vdW-DF-C09 gives Al2Zr2O7 (space group C2/m, monoclinic) a volume per atom of 12.2 Å3/atom.

MACE-MPA-0 (machine-learned potential) predicts that PbSi3C2Ge2 (space group P3m1) (remark: without LO-TO splitting) has a maximum zone-center phonon frequency (no LO-TO splitting) of 738 1/cm.

DFT (PBE) gives Ge2InSb3Se8 (space group C222, orthorhombic) (lattice fixed to that of Ge2BiSb3Se8) an electronic density of states near the Fermi level (within about 0.4 eV) of 0.314 states/eV per atom.

PET-OMat-S (machine-learned potential) gives argentic oxide (space group P4_2/mmc, tetragonal) (biaxial ε_∥ = -0.75%, (001) plane) a volume per atom of 15.0 Å3/atom. Experimentally, unstrained AgO (C2/c) has a volume of 13.33 Å³/atom (diffraction).